Calculated properties

Calculations on Al₂CuGe₄LiN₈(110) surface [P1] with DFT-r2SCAN (remark: may be polar) yield a surface energy γ of 1.87 J/m2.
With DFT-HSE06, we obtain for TlSr2AlO5 [Ima2] a ΔH_f of -2.29 eV atom⁻¹.
Calculations on a B substitutional on C (B_C) in CH [P3̄m1] with the study of a defect in HSE06 (with r²SCAN+rVV10's lattice and size correction) yield a depth of the defect donor level from the conduction band edge (HSE06 hybrid functional) of 4.84 eV, a HSE06 defect acceptor level above the VBM of 1.53 eV and a min(E_T − E_V, E_C − E_T) for the deepest defect level in HSE06 of 1.53 eV.
With r²SCAN+U, we obtain for SrNiO₃ (strontium nickelate) [P3̄c1] a modulus of rigidity of 45 GPa and an elastic modulus (E) of 116 GPa.
With r²SCAN+rVV10, we obtain for InPSZn [R3m] a ΔH_f of -0.59 eV atom⁻¹.
Calculations on PdZr2S4 [C2/m] with DFT-r2SCAN yield a modulus of rigidity of 28 GPa and an elastic modulus (E) of 73 GPa.
With DFT-r2SCAN, we obtain for tetragonal InTe [I4/mcm] a ΔH_f of -0.39 eV atom⁻¹. When it is measured, the formation enthalpy is -71.2 kJ/mol (298.15 K, direct synthesis in a calorimetric bomb).
With DFT-r2SCAN, we obtain for Ba₈Mo₈O₃₃ [P1] a total magnetic moment per atom of 0.00 μB/atom.
With DFT-r2SCAN, we obtain for a (110) slab of cesium hafnium oxide (Cs₂HfO₃) [Cmcm] a surface energy γ of 0.33 J/m2.
Calculations on a (101) slab of TiSn₃ intermetallic [P4₂/mnm] with DFT-r2SCAN (remark: on (101), N next to Ti, H to Sn and Ti) yield a r2SCAN NH₃(g) dissociative chemisorption barrier of 0.05 eV, an energy barrier for NH₃ dissociation from the molecularly adsorbed state (r²SCAN) of 1.24 eV and a r2SCAN transition-state energy for NH₃ dissociation of 0.05 eV.
Calculations on AlCuGeP₄Si [I4̄] with DFT-r2SCAN yield a ΔH_f of -0.35 eV atom⁻¹.
With DFT-r2SCAN, we obtain for a neutral Cu monovacancy (V_Cu) in Ag₂CuPSe₄ [I4̄] a vacancy-induced change in total magnetic moment of 0.00 μB.
With DFT-r2SCAN, we obtain for GeS (germanium monosulfide) [P4₂/mnm] a total magnetic moment per atom of 0.00 μB/atom.
Calculations on Ni2BeSi2 [P4/mmm] with DFT-r2SCAN yield a B_0 of 172 GPa.
Calculations on Cs15CuPd8I16Cl32 [Cm] with HSEsol yield an atomic volume of 32.8 Å^3/atom.
Calculations on silver platinum oxide (AgPtO₃) [Cmmm] with DFT-r2SCAN yield a B_0 of 178 GPa.